DFT results

crystal, symmetry, system, method, atomic volume [Å³/atom], experimental value
HfTeF₂, No. 123, -, PET-MAD-S 1.6 (machine-learned potential), 24, -
HfCo₅NiGe₆, No. 35, -, MACE-MPA-0 (machine-learned potential), 13, -
ZnNi₂O₄, No. 74, -0.75% strain applied along the [100] axis, DFT (PBEsol), 10, -
L12 PdCu₃, -, (001) plane strained biaxially by -1.5%, MEAM (force field), 12, unstrained PdCu3 (Pm-3m): volume = 12.56 Å³/atom (diffraction)
LaCo₂GeSi, No. 107, (110) plane strained biaxially by -1.5%, DFT (PBEsol), 16, -
MgSiO₃ (magnesium metasilicate), No. 12, (001) plane strained biaxially by +1.5%, PET-MAD-S 1.6 (machine-learned potential), 10, unstrained MgSiO3 (Pbca): volume = 10.39 Å³/atom (diffraction)
Pb₅C₄Ge, No. 156, -, r²SCAN+rVV10, 21, -
In₄Se₃S, No. 160, (0001) plane strained biaxially by -2.4%, SevenNet-l3i5+D3(BJ) (machine-learned potential), 28, -